{"compound": "AlLu", "space_group": "#57", "method": "r2SCAN meta-GGA", "shear modulus μ [GPa]": 50.7, "Young's modulus E [GPa]": 124, "negative ratio of transverse to axial strain": 0.22, "theoretical density [g/cm³]": 7.70, "bulk modulus [GPa]": 73.5, "universal elastic anisotropy index": 0.15}
{"compound": "La10Sb3Se7", "space_group": "#12", "method": "r²SCAN+rVV10", "PDOS(E_F) of lanthanum 5d orbitals per eV per atom of La": 0.72, "PDOS(E_F) of lanthanum 4f orbitals per eV per atom of La": 0.16, "PDOS(E_F) of antimony 5s orbitals per eV per atom of Sb": 0.003, "PDOS(E_F) of antimony 5p orbitals per eV per atom of Sb": 0.11, "PDOS(E_F) of selenium 4p orbitals per eV per atom of Se": 0.054}
{"compound": "Pd3V", "space_group": "#221", "method": "r2SCAN meta-GGA", "bulk elastic modulus [GPa]": 179, "lab value": "Pd3V (I4/mmm): bulk modulus = 180.3 GPa (ultrasonic sound velocities at 10 MHz)"}
{"compound": "AuCo2Zn3", "space_group": "#65", "method": "r2SCAN meta-GGA", "shear modulus μ [GPa]": 54.6, "Young's modulus E [GPa]": 145, "negative ratio of transverse to axial strain": 0.33, "theoretical density [g/cm³]": 10.6, "bulk modulus [GPa]": 144, "universal elastic anisotropy index": 1.2}